Simulation summary

HSE06@PBE gives tetragonal Hf5SiN8 (I-4) a calculated smallest direct gap of 2.747 eV.
DFT-PBE gives tetragonal zirconium titanate (P4/nbm) a lattice constant a of 5.127 Å, a lattice constant c of 4.908 Å, a density of 5.227 g/cm³ and a mean distance to the nearest neighbour of 1.930 Å. As measured, ZrTiO4 (orthorhombic, Pbcn) has a density of 5.06 g/cm³.
DFT (LDA) gives orthorhombic BaBiO2Cl (Cmcm) a lowest optical phonon at the zone centre (negative if imaginary) of 78.91 cm⁻¹.
DFT (LDA) gives monoclinic BaMoP2O8 (C2/m) (under biaxial strain of -1% in the (001) plane) a largest spin moment on one atom of 1.553 μB. Measurements on BaMoP2O8 (C2/m) find an ordered moment of 1.42 μB (for Mo, with a calculated covalent form factor, at 1.5 K, by neutron diffraction, on a powder).
r2SCAN+D4 gives Li4PH (I41/a) a volume of 14 Å³/atom.
DFT-PBE gives tetragonal SiSn (I-4m2) a volume of 22 Å³/atom.
DFT-PBE predicts that cubic barium zirconium oxide (Pm-3m) (under biaxial strain of -2% in the (111) plane) has a calculated band gap of 3.1 eV. In experiments on unstrained BaZrO3 (Pm-3m), the band gap is 5.02 eV (powder, diffuse reflectance).
Stillinger-Weber (force field) predicts that trigonal Zn6SeTe5 (P3m1) has a lowest optical phonon at the zone centre (negative if imaginary) of 30.00 cm⁻¹.